Task: estimate the PBE0 result for Ni.
Answer: Ni spin moment 1.04 μ_B
In the lab, it shows an ordered moment of 0.6 μB (for Ni, reduced to saturation at 0 K).